TaNbAl6 (P4/mmm), neutral Nb-on-Ta antisite defect, 32-site supercell, all Δμ = 0 relative to the elemental phases / SevenNet-l3i5 (machine-learned potential) / defect formation energy -0.3 eV
Hf2S2TeSe (P3m1), neutral Se-on-Te antisite (site 1 of 2), 36-atom cell, from the pure elements / SevenNet-l3i5 (machine-learned potential) (remark: doubtful: it includes the strain energy of another functional's geometry) / defect formation energy -0.9 eV
cuprite (cuprous oxide), substitutional Cd impurity at the Cu site, site fraction 1/16 / GGA-PBE (remark: doubtful: it includes the strain energy of another functional's geometry) / substitutional energy 0.2 eV
(010)-oriented K2BiSbTe4 surface (C2/m), slab thickness = 8.9 Å / GGA-PBEsol / conduction band minimum below the vacuum level 3.2 eV
(11-20)-oriented TaW2N3 surface (P-6m2), slab thickness = 4.4 Å / r2SCAN+SOC / N(E) within ~0.2 eV of EF 0.636 states/eV per atom
TaMoSe2Te2 (P3m1), substitutional I impurity at the Te site (next to 3 Ta), site fraction 1/8 / DFT-LDA / N(E) within ~0.4 eV of EF 0.277 states/eV per atom
MgZnW2O8 (P2), neutral W-site vacancy (site 2 of 2), 24-site supercell, all Δμ = 0 relative to the elemental phases / r²SCAN (remark: doubtful: it includes the strain energy of another functional's geometry) / defect formation energy 14.2 eV
M'-YTaO4 (P2/c) / r²SCAN / calculated energy gap 4.5 eV [experiment: optical gap = 5.1 eV (at an unstated temperature, from absorption and luminescence, on a powder)]
sodium sulfide (Na2S) (Fm-3m), (110) face, slab thickness = 20.3 Å / r²SCAN / calculated smallest direct gap 3.050 eV
(111)-oriented L12 NiAu3 surface, slab thickness = 9.1 Å / GGA-PBE (remark: doubtful: it includes the strain energy of another functional's geometry) / E_surf 0.8 J/m2
skutterudite cobalt triarsenide (Im-3), neutral native Co interstitial, supercell of 32 atoms / GGA-PBE / total magnetic moment per cell 0.921 Bohr magnetons / largest local magnetic moment (spin contribution) 0.505 Bohr magnetons
Ge2SbAuTe5 (P3m1), (11-20) surface, 4.3 Å film / GGA-PBE / E_vac − E_VBM 4.3 eV
sodium tungstate (Na2WO4) (Fd-3m), substitutional vanadium impurity at the W site, site fraction 1/4 / GGA-PBE / total magnetic moment per cell 1.001 Bohr magnetons / largest local magnetic moment (spin contribution) 0.213 Bohr magnetons
(010)-oriented SnGeSb2Te5 surface (Cm), slab thickness = 9.3 Å / GGA-PBE / E_surf 0.2 J/m2
(11-20)-oriented wurtzite cadmium telluride surface, slab thickness = 11.5 Å / GGA-PBEsol / conduction band minimum below the vacuum level 3.9 eV [experiment: CdTe (F-43m): electron affinity = 4.5 eV (300 K)]
TiTaAl4 (Amm2), Fe substituting for Al (site 3 of 4), 1 in 24 / GGA-PBE / a-axis lattice constant 4.003 Å / unit-cell parameter b 3.910 Å / c-axis lattice parameter 12.21 Å / doped-site bond distance d_avg, averaged over the 12 nearest neighbours 2.797 Å / change in cell volume per atom -0.812 %
(110)-oriented MoCoSi surface (F-43m), slab thickness = 7.8 Å / GGA-PBE / largest local magnetic moment (spin contribution) 0.001 Bohr magnetons
WC-type NbN (P-6m2), Cl substituting for N, 1 in 18 / LAK (remark: doubtful: it includes the strain energy of another functional's geometry) / substitutional energy 4.7 eV
ScCoSi (Pnma) / DFT-LDA / V/N 14 Å3/atom
Ca2Si (Fm-3m), (111) surface, 8.3 Å film / HSE06@PBE / calculated energy gap 1.4 eV [experiment: bulk Ca2Si (Pnma): band gap = 0.9 eV (298 K, from conductivity slope or optical absorption edge, not stated which)]
aluminum tantalate (AlTaO4) (C2/m), (001) face, slab thickness = 6.2 Å / WC (remark: doubtful: it includes the strain energy of another functional's geometry) / E_surf 0.9 J/m2
(010)-oriented TiMo surface (Cmmm), slab thickness = 18.4 Å / r²SCAN / N(E) within ~0.2 eV of EF 1.046 states/eV per atom
Co2HfSi2 (I4/mmm), substitutional Fe impurity at the Co site, with 10% iron / GGA-PBEsol / N(E) within ~0.4 eV of EF 0.549 states/eV per atom
NbWS4 (P-6m2) / vdW-DF-C09 / N(E) within ~0.4 eV of EF 0.363 states/eV per atom